Simulation summary

1. tetragonal KSn2F5 (potassium tin fluoride) [I4/mmm, No. 139], start: r²SCAN: GW (G0W0@r2SCAN) calculated Eg 5.56 eV
2. trigonal ThAuGe (thorium gold germanide) [P3m1, No. 156]: r2SCAN formation enthalpy -0.82 eV per atom
3. cubic Rh2S (rhodium sulfide) [Fm-3m, No. 225]: anisotropic Eliashberg theory in PBEsol critical temperature within the anisotropic Migdal–Eliashberg formalism 8.0 K
4. Ta3N5 [Cmcm]: r2SCAN calculated Eg 1.60 eV
5. tetragonal CaBiO2Br [I4mm, No. 107]: r2SCAN volume 19.8 Å³ per atom
6. RbAuI3 [C2/m]: HSE06 calculated direct band gap 0.95 eV
7. monoclinic K2NbO3(OH) [Cm, No. 8]: at 0 K, r2SCAN max. clamped EO coefficient rij 75.03 pm/V, clamped n³r along the optimal direction 557.1 pm/V, largest clamped electro-optic figure of merit n³r/ε with ε along the field 15.79 pm/V
8. LiVO3 [R3c]: QSGW minimum direct band gap (QSGW) 5.14 eV [experimental value: LiVO3 (C2/c): band gap 3.1 eV (powder, 295 K, diffuse reflectance)]
9. RhHg2 [I4/mmm]: PBEsol with the coupling to phonons electronic heat capacity coefficient γel 3.27 mJ/(mol K²)
10. tetragonal KAgF4 (potassium silver fluoride) [I4/mcm, No. 140]: G0W0@r2SCAN (with r2SCAN's spin-orbit coupling added) calculated lowest direct G₀W₀ quasiparticle gap including SOC 5.85 eV, calculated G₀W₀+SOC gap difference Eg(direct) − Eg(fundamental) 0.12 eV
11. MgInSn4 [Pmmm]: r2SCAN mass per unit volume 6.49 g cm⁻³, energy relative to competing phases 164 meV atom⁻¹, atomisation energy per atom 2.76 eV per atom, D(EF) 0.47 per eV per atom
12. rhombohedral Na3PbF6 (sodium lead fluoride) [R3, No. 146]: rev-vdW-DF2 (remark: the magnetic order is undecided) maximum local moment m_max 0.14 μB, μ0M 0.06 T, magnitude of the spin polarization at the Fermi level 49 %, energy gain of the FM state over the most stable alternative spin configuration 2.9 meV per magnetic atom
13. orthorhombic CuSi2P3 [Cmc21, No. 36]: HSE06+D3 calculated Eg 1.45 eV
14. hexagonal intermetallic Na2AuBi [P63/mmc, No. 194]: r2SCAN+rVV10 volume 26.0 Å³ per atom
15. monoclinic ZrSnF6 (zirconium tin fluoride) [P2/c, No. 13]: HSE06 calculated direct band gap 5.03 eV, calculated fundamental gap including spin–orbit effects 4.99 eV
16. Na2MgF4 [Pbam]: r2SCAN (remark: without LO-TO splitting) highest phonon wavenumber at q = 0 (without LO–TO splitting) 555 cm^-1
17. tetragonal LiCu2VS4 (lithium copper vanadium sulfide) [P-42m, No. 111], temperature: 300: Boltzmann equation in PET-MAD, on a structure that the potential relaxed and DFT didn't relative coherence contribution to the lattice thermal conductivity at room temperature (BTE, machine-learned potential) 2 %, four-phonon scattering rate normalized to the total rate for heat-carrying phonons at room temperature (BTE with MLP force constants) 13 %, thermal-conductivity-weighted median phonon mean free path at room temperature from the BTE with a machine-learning interatomic potential 51.6 nm
18. orthorhombic Y3Pb2Ge3 (yttrium lead germanide) [Cmcm, No. 63]: r2SCAN+rVV10 mass per unit volume 7.70 g cm⁻³, energy relative to competing phases 59 meV atom⁻¹, atomisation energy per atom 4.62 eV per atom, D(EF) 0.46 per eV per atom
19. rhombohedral intermetallic Hf13Pd13Be4Sn12 [R3, No. 146]: r2SCAN volume 19.7 Å³ per atom
20. rhombohedral Sr3Ge2O3Te3 [R3m, No. 160]: HSE06 calculated Eg 1.81 eV
21. trigonal MgMn2Sb2 (magnesium manganese antimonide) [P-3m1, No. 164]: r2SCAN maximum local moment m_max 4.20 μB, μ0M 0.00 T
22. hexagonal ordered CaGa0.5Al0.5Si [P-6m2, No. 187]: r2SCAN+rVV10 mass per unit volume 2.98 g cm⁻³, energy relative to competing phases 18 meV atom⁻¹, atomisation energy per atom 3.96 eV per atom, D(EF) 0.30 per eV per atom
23. perovskite KTaO3: r2SCAN+rVV10 minimum optical vibrational frequency 52 cm^-1, highest Γ-point phonon frequency including LO–TO splitting 810 cm^-1
24. Sn3O2(OH)2 [P-421c]: r2SCAN+rVV10 mass per unit volume 5.10 g cm⁻³, energy relative to competing phases 35 meV atom⁻¹, atomisation energy per atom 4.24 eV per atom [experimental value: Sn3O2(OH)2 (hydromarchite): density 5 g/cm³ (single crystal)]
25. orthorhombic ZnGa2GeO6 [Pna21, No. 33]: r2SCAN mass per unit volume 6.11 g cm⁻³, energy relative to competing phases 68 meV atom⁻¹, atomisation energy per atom 4.69 eV per atom
26. orthorhombic Mo2IrB2 (molybdenum iridium boride) [Immm, No. 71]: isotropic Eliashberg theory in r2SCAN isotropic Eliashberg Tc (r2SCAN) 2.7 K
27. orthorhombic TbNi2CuSi6 (terbium nickel copper silicide) [Cmcm, No. 63]: r2SCAN formation enthalpy -0.44 eV per atom
28. tetragonal intermetallic HfAu2 [I4/mmm, No. 139]: r2SCAN, from the optical spectrum Drude plasma frequency 3.33 eV
29. rhombohedral AgZnScS3 (silver zinc scandium sulfide) [R3m, No. 160]: r2SCAN magnetization M 0.00 μ_B/atom
30. monoclinic Mg(IO3)2 [P21, No. 4]: r2SCAN, for one domain at 0 K unsigned longitudinal piezoelectric modulus d in the c direction 0.0 pC/N
31. monoclinic Na3Li2ReO6 (sodium lithium rhenium oxide) [C2/m, No. 12]: r2SCAN electron DOS mass 4.25 m₀, electron effective mass in the lightest direction 2.08 m₀, largest principal value of the conduction-band effective mass tensor 2.97 m₀, energy separation to the next conduction band at the CBM 0.32 eV, DOS effective mass md* for holes 11.72 m₀, hole effective mass in the lightest direction 2.78 m₀
32. Li2Ti2CO2 [R-3m]: r2SCAN, harmonic minimum optical phonon frequency at q = 0 (r2SCAN, imaginary given as negative) 229 cm^-1, highest Γ-point phonon frequency without LO-TO splitting (r2SCAN) 687 cm^-1, min. cell-doubling phonon freq. (r2SCAN, imaginary as negative) 89 cm^-1, most negative vibrational frequency with the r2SCAN meta-GGA (0 if all frequencies are real) 0 cm^-1, maximum phonon energy ħω_max (r²SCAN) 691 cm^-1, phonon DOS centroid (r2SCAN) 429 cm^-1